Simulation summary

With HSE06@PBE, we obtain for the lithium tungsten oxide Li₂W₂O₇ (space group P1̄) (biaxially strained by +2% in the (001) plane, cell otherwise fixed) a calculated minimum direct energy gap of 5.433 eV. When unstrained Li2W2O7 (P-1) is measured, the band gap is 4.03 eV (powder, UV-Vis diffuse reflectance).
With LDA, we obtain for a 2D sheet of tin oxide SnO₂ a calculated minimum direct energy gap of 3.274 eV.
Calculations on the platinum thallium sulfide Pt₂TlS₃ (space group P3̄m1) with GLLB-SC yield a calculated minimum direct energy gap of 1.730 eV.
With WC, we obtain for GaAlSe3 (space group R32) (remark: doubtful: the gap is so narrow that the bands may be crossed or inverted) a calculated minimum direct energy gap of 0.180 eV.
With PBE0@PBE, we obtain for the potassium lanthanum tin oxide KLaSn₂O₆ (space group P4/mmm) a calculated minimum direct energy gap of 4.465 eV.
With LDA, we obtain for AlB₅N₃P₃ (space group Cm) a calculated minimum direct energy gap of 1.145 eV.
With HSE03, we obtain for the strontium titanium oxide SrTiO₃ (space group Imma) a calculated minimum direct energy gap of 3.156 eV. When SrTiO3 (Pm-3m) is measured, the smallest direct gap is 3.74 eV (photoelectrolysis quantum efficiency).
With HSEsol, we obtain for the lead calcium titanium oxide PbCaTi₂O₆ (space group P4/mmm) (8 GPa) a calculated minimum direct energy gap of 3.401 eV.
With GW (G0W0 from PBE), we obtain for cubic BN (-2% (001) biaxial strain) a calculated minimum direct energy gap of 10.99 eV. Experiment gives BN (hexagonal (h-BN), P63/mmc) a smallest direct gap of 6.45 eV (film, doped, 300 K, photocurrent excitation spectroscopy).
With PBEsol, we obtain for ordered Hf₀.₂₅Zr₀.₇₅O₂ (space group P4̄m2) (-1% [110] uniaxial strain) a calculated minimum direct energy gap of 4.130 eV.
With GW (G0W0 from PBEsol), we obtain for Ca2AsCl (space group P3m1) a calculated minimum direct energy gap of 2.502 eV.
Calculations on Ge2STe (space group Pm) (+1.6% biaxial strain in the (001) plane, other dimensions held) with HSE06 yield a calculated minimum direct energy gap of 0.583 eV.
With PBE0@PBE, we obtain for MgZn3O4 (space group P3m1) (+2.4% biaxial strain in the (11-20) plane) a calculated minimum direct energy gap of 3.561 eV. Experimentally, Mg0.25Zn0.75O (alloy, wurtzite, P63mc) has a band gap of 3.8 eV (film, 300 K, optical absorption).
With HSEsol, we obtain for ordered Ge₀.₅Sn₀.₅O₂ (space group Cmmm) a calculated minimum direct energy gap of 2.422 eV.
Calculations on the gallium indium nitride GaIn₂N₃ (space group P3m1) (keeping the GaSc₂N₃ lattice) with PBEsol yield a calculated minimum direct energy gap of 0.286 eV.
Calculations on the scandium aluminum nitride Sc₅AlN₆ (space group P3m1) (keeping the In₅AlN₆ lattice) with HSE06 yield a calculated minimum direct energy gap of 4.279 eV.
Calculations on the strontium zirconium lead oxide Sr₂ZrPbO₆ (space group Amm2) with vdW-DF yield a calculated minimum direct energy gap of 1.014 eV.
With LDA, we obtain for ordered Ge₀.₂₅Si₀.₇₅ (space group R3m) a calculated minimum direct energy gap of 1.245 eV.
With PBE, we obtain for zinc-blende CuBr (+1% (111) biaxial strain) a calculated minimum direct energy gap of 0.394 eV. When unstrained CuBr (γ, cubic, F-43m) is measured, the band gap is 3.08 eV (direct, at low temperature).
With optB88-vdW, we obtain for HfSnS3Se (space group P3m1) (+2.4% uniaxial strain along [1-100], other dimensions held) a calculated minimum direct energy gap of 1.254 eV.
Calculations on Al₅GaP₅As (space group Cm) with LDA yield a calculated minimum direct energy gap of 1.723 eV.
With PBE+rVV10L, we obtain for the sodium thallium scandium bromide Na₂TlScBr₆ (space group Fm3̄m) (8 GPa) a calculated minimum direct energy gap of 1.449 eV.
Calculations on alpha-quartz SiO₂ (-3% [11̄00] uniaxial strain) with WC yield a calculated minimum direct energy gap of 6.066 eV. Measurements on unstrained SiO2 (P42/mnm) find an optical gap of 8.75 eV (single crystal, 290 K, optical absorption threshold).
With HSE06@PBE, we obtain for ordered Ga₀.₇₅Al₀.₂₅N (space group P3m1) (-1.2% (101̄0) biaxial strain) a calculated minimum direct energy gap of 3.767 eV. Experimentally, Ga0.75Al0.25N (alloy, P63mc) has a band gap of 3.95 eV (film, 106 nm, 300 K, spectroscopic ellipsometry).